Simulation summary

With ωB97M-V//ωB97X-D3(BJ), we obtain for the electron-induced loss of a singly charged iodine cation from gas-phase InFI leaving neutral InF and 2 free electrons (remark: not checked against measurements) a minimum energy thermochemically required for the reaction at 0 K of 10.98 eV.

With PBEsol ΔSCF on r²SCAN+rVV10 geometries, we obtain for a C atom (bonded to O and Ru, and to 2 Mo of the surface) of intact adsorbed tricarbonyl(1,3-cyclohexadiene)ruthenium on Mo(110), with half a layer of O in threefold hollows (2×1) (coverage 0.89 per nm²) (remark: its lab check passed, but had no case like this; at best metastable, as a reacted form is lower) a BE(C 1s) relative to the Fermi edge with single-line experimental calibration of 285.54 eV.

Calculations on cyclo[C(C(C)(CH3))CHCHC(CH2)CHCH]_ad + O_ad → cyclo[C(C(C)(CH2))CHCHC(CH2)CHCH]_ad + OH_ad on the (0001) surface of Ru with harmonic transition-state theory on r²SCAN+rVV10//rev-vdW-DF2 (remark: the same calculation in rev-vdW-DF2 missed its lab check on barriers; the barrier may be too low, as DFT didn't follow the whole path) yield a 200 °C forward rate constant per site at unit coverages, log10(k/s⁻¹) of -3.7, a 300 °C forward rate constant per site at unit coverages, log10(k/s⁻¹) of -0.8, a 400 °C forward rate constant per site at unit coverages, log10(k/s⁻¹) of 1.2 and a log10(k_rev/s⁻¹) at 300 °C, per site at unit coverages of 6.3.

With r²SCAN ΔSCF on r²SCAN+rVV10 geometries, we obtain for a Zn atom (in C2H5Zn; bonded to C, and to Ge of the surface) of reacted ZnEt2 (split into C2H5Zn (on Ge) and C2H5 (on Si)) on (100)-oriented Si0.5Ge0.5 in the 2×1 dimer reconstruction with one chemisorbed H at every dimer atom (adsorption density 0.82 nm⁻²) (remark: its lab check passed, but had no case like this; one random arrangement of the alloy; its calibration, in a metal, may not carry over; other products may be lower) a binding energy E_b of the zinc 2p3/2 level with respect to the vacuum level of the surface without adsorbates (calibrated to one measured line) of 1027.22 eV.

Calculations on a Ga atom (bonded to 4 O; 2.88 Å from the defect) at interstitial H (charge -1; as a hydroxyl; nearest metals In at 2.4 Å, In at 2.5 Å, In at 2.6 Å, Ga at 2.9 Å and In at 2.9 Å) in a-InGaO (In:Ga = 3:1) with HSE06 on r²SCAN geometries (remark: such values missed their lab check; a learned potential made the glass; it may ionize in a larger cell; metals trap two of the electrons, and in HSE06 such forms are almost never as stable as charge +1) yield a ⁷¹Ga NMR quadrupolar coupling parameter C_Q of -16.6 MHz.

Calculations on Ga on Zn's site next to a vacancy of Zn in wurtzite ZnO in P63mc (charge +1, spin 1, about Cs symmetry, nucleus: Ga with 4 O at 1.81 to 1.90 Å, part of the defect, 4.77 Å from the atom with the most spin) with PBEsol on HSE06 geometries (remark: the isotropic part lacks core polarization) yield a gallium-69 contact hyperfine constant of -2.56 MHz and a ⁶⁹Ga anisotropic hyperfine parameter b (A∥ = a + 2b) of 0.17 MHz.

Calculations on an intermediate of the gas-phase ligand exchange Al(N(CH3)2)3 + BH3 → AlH(N(CH3)2)2 + BH2N(CH3)2 (singlet spin state, old bonds retained alongside the new) with ωB97M-V//ωB97X-D3(BJ) (remark: not checked against measurements) yield a 298 K enthalpy referenced to the isolated reactants of -179.8 kJ mol⁻¹.

Calculations on SiH2(NEt2)2 adsorbed on bare AlN(10-10) (coverage 0.59 × 10¹⁴ cm⁻², molecular state) with rev-vdW-DF2//r²SCAN+rVV10 (remark: not checked against measurements; partly dissociated, with a bond stretched by over 18%) yield an adsorption energy, negative when adsorption is favourable of -4.11 eV.

Calculations on aqueous C6H21N4³⁺ (singlet, protonated at amine N ×3; ligand, in any protonation state: triethylenetetramine) with B3LYP-D4/C-PCM with 12 explicit outer waters yield an average number of hydrogen bonds donated to outer-sphere water molecules of 6.3 and an average number of hydrogen bonds accepted from outer-sphere water molecules of 0.0.

With ωB97M-V//ωB97X-D3(BJ), we obtain for the reactant complex of the gas-phase protolysis TiCl4 + CH3OH → Ti(CH3O)Cl3 + HCl (singlet) (remark: not checked against measurements) a 298 K enthalpy referenced to the isolated reactants of -48.3 kJ mol⁻¹.

Calculations on SiH2(NHtBu)2 adsorbed on bare C54-TiSi2(001) (coverage 0.64 per nm², intact) with r²SCAN+rVV10 (remark: the thin slab distorts; the surface is metastable, as it has a lower form; at best metastable, as a reacted form is lower in r2SCAN+rVV10) yield a net atoms-in-molecules (Bader) charge on the adsorbate of -0.74 e and a Δφ upon adsorption of -0.72 eV.

With rev-vdW-DF2, we obtain for MoOI/MoSi2(110) (tetragonal phase, Mo/Si-terminated) (remark: this method missed its lab check) a surface binding energy of the adsorbate, E_b (negative if bound) of -5.66 eV and a formation energy (reference phases: Mo(s), HI(g), H2O(g), H2(g)) of -2.23 eV.

With r²SCAN+rVV10, we obtain for an m-Hf0.5Zr0.5O2 (001) slab in vacuum (P21/c, 7 cation layers) (plane-by-plane Hf/Zr ordering, uncovered surfaces) (remark: not checked against measurements; the k-mesh can miss a band edge) an electron affinity from the bulk band edge for the surface with the higher vacuum level of 3.41 eV and an EA (bulk band edge, lower-vacuum-level surface) of 3.29 eV.

With ωB97M-V/SMD//B3LYP-D4, we obtain for the second transition state in the aqueous cleavage of the Si-C bond of SiF3-CH(SiH3)2 (a cluster model of SiC or SiCO) by acid hydrolysis with H3O⁺ (3 further explicit waters, etchant at 1 mol/L, associative path; at this point: Si-O forms, Si-C breaks and H transfer) a Si(central)–C(leaving) Wiberg index of 0.51, an intrinsic atomic orbital (IAO) charge on the Si center of 1.96 e and an IAO charge on the leaving C of -1.24 e.

Calculations on Ba3Pb5 in Cmcm (axes b < a < c) with r2SCAN meta-GGA yield a lattice parameter a of 11.304 Å, a unit-cell edge length b of 9.237 Å and a cell parameter along the c axis of 11.458 Å. As measured, it has a = 11.154, b = 9.049, c = 11.37 Å (structure refinement, on the paper's own axes).

With DFT (PBEsol), we obtain for the band of the symmetric C-H stretch of CH3 bonded to Si (one mode per cell) at the reacting site after the step SiH3CH3(g) → SiH2CH3* + H* (at two bonded surface atoms (bare Si and bare Si)) on otherwise H-covered Si(110) (1.3 nm² cell) (remark: the product may have lower forms) an average length of the bonds undergoing the stretching vibration of 1.103 Å.

With transition-state theory on r²SCAN+rVV10, we obtain for the reaction Ge (adatom) + Al (top layer) → Ge (top layer) + Al (adatom) (an adatom's exchange into the top layer) on clean AlN(10-10) (1.23 nm² cell) (remark: not checked against measurements) a log k (base 10, s⁻¹), 1100 °C of 3.9, a log k (base 10, s⁻¹), 1350 °C of 5.3 and a log k (base 10, s⁻¹), 1600 °C of 6.3.

With transition-state theory on RPBE//r²SCAN+rVV10, we obtain for the reaction O-AlMe(OiPr)* + H → O-Al(OiPr)* + CH4 (ligand's removal by a hydrogen atom; following O-H* + AlMe2(OiPr) → O-AlMe(OiPr)* + CH4; the grafted Al is bonded to one O and one OH of the surface) on α-cristobalite SiO2(101) terminated by 4.9 non-geminal single silanol groups per nm² (1.63 nm² simulation cell) (remark: not checked against measurements) a decadic logarithm of the rate per available site in 1/s, from the gas phase over the barrier, at 1 Torr and 100 °C of -8.3, a decadic logarithm of the rate per available site in 1/s, from the gas phase over the barrier, at 1 Torr and 200 °C of -5.7, a decadic logarithm of the rate per available site in 1/s, from the gas phase over the barrier, at 1 Torr and 300 °C of -4.0 and a decadic logarithm of the rate per available site in 1/s, from the gas phase over the barrier, at 1 Torr and 400 °C of -2.8.

With RPBE//r²SCAN+rVV10, we obtain for an inhibitor layer of butanethiol (bound by BuSH → C4H9S* + ½ H2) on bare copper(111) (1.48 nm² periodic slab model) (remark: r2SCAN+rVV10 missed its lab check on layers' densities and losses) an areal density at saturation (limit: no sites left, or further molecules bound more than 1.1 eV less strongly than the first) of 6.1 molecules per nm².

Calculations on vacancy-mediated Mo diffusion in TaSi2 in P6222 (on the Ta sublattice, in a pair with one Ta vacancy) with r2SCAN meta-GGA (remark: this method missed its lab check; an upper bound; a lower path may be missing) yield an activation energy of diffusion at a fixed vacancy concentration of 5.70 eV.

Calculations on gaseous B(SMe)3 (name: tris(methanethiolato)borane) with binary-encounter-Bethe (BEB) theory on Hartree-Fock orbitals with an ωB97M-V threshold (remark: not checked against measurements) yield a total electron impact ionisation cross-section at 70 eV of 21.4 Å², a total electron impact ionisation cross-section at 100 eV of 20.3 Å², a total electron impact ionisation cross-section at 200 eV of 15.5 Å², a total electron impact ionisation cross-section at 500 eV of 8.83 Å² and a total electron impact ionisation cross-section at 1000 eV of 5.28 Å².

With ωB97M-V//ωB97X-D3(BJ), we obtain for gaseous triaz (name: the neutral radical of the 1,3-diisopropyltriazenido ligand) a change in cation energy upon geometry optimization from the neutral structure of -1.63 eV and an energy of the relaxed anion relative to the anion at the neutral geometry of -0.58 eV.

With HSE06 on r²SCAN+rVV10 geometries, we obtain for a 5-layer stack of BN in Ab Ca Bc Ca Ab stacking (registry given bottom first, anions in caps) (remark: not checked against measurements) a calculated E_gap of 5.56 eV.

Calculations on yttrium-doped wurtzite Al0.75Sc0.25N (16.7% of cation sites) ((0001) film, +1% biaxial strain, one Al28Sc12Y8N48 SQS) with r²SCAN+rVV10 yield a mass density of 3.742 g/cm3, an effective polar optical phonon frequency in the plane normal to c of 553 1/cm and a c-axis effective polar phonon wavenumber of 430 1/cm.